formula & symmetry & functional & volume [Å³ per atom] & observed \\
\hline
FeSi-type RuGe & - & vdW-DF-cx & 14.2 & - \\
InBiBa2S5 & No. 36 & r²SCAN+rVV10 & 27.2 & volume = 27.36 Å³/atom (293 K, diffraction) \\
CsCl-type CsAu & Pm-3m & SCAN & 38.5 & volume = 38.60 Å³/atom (293 K, diffraction) \\
BiBa6B3S12 & No. 14 & rVV10 & 25.9 & volume = 25.68 Å³/atom (293 K, diffraction) \\
bixbyite indium(III) oxide & - & revPBE & 13.9 & volume = 12.94 Å³/atom (diffraction) \\
Cr2Sr3O8 & No. 166 & r²SCAN+rVV10 & 13.6 & volume = 13.89 Å³/atom (diffraction) \\
cadmium tin phosphide chalcopyrite & - & vdW-DF3-opt2 & 25.6 & - \\
CdCl2-type nickel(II) chloride & - & DFT-PBEsol & 20.4 & volume = 20.31 Å³/atom (diffraction) \\
ZnDyCsTe3 & No. 63 & RPBE & 40.3 & volume = 35.46 Å³/atom (153 K, diffraction) \\
Ag2KPS4 & No. 121 & vdW-DF3-opt2 & 22.1 & volume = 22.56 Å³/atom (diffraction) \\
BaSnS2 & P21/c & HSE06+D3 & 27.4 & volume = 28.57 Å³/atom (diffraction) \\
olivine-type Cd2GeO4 & Pnma & vdW-DF2 & 15.1 & volume = 13.54 Å³/atom (diffraction) \\
rock-salt EuSe & Fm-3m & LAK & 30.0 & volume = 29.66 Å³/atom (diffraction) \\
L12 Rh3Zr & - & AM05 & 14.8 & volume = 14.68 Å³/atom (diffraction) \\
TiCl4 & P21/c & PET-MAD (a learned potential that was trained on r²SCAN), at its own relaxed structure and not DFT's & 31.7 & volume = 29.62 Å³/atom (150 K, diffraction) \\
L12 trinickel aluminide & - & r²SCAN0 & 10.9 & - \\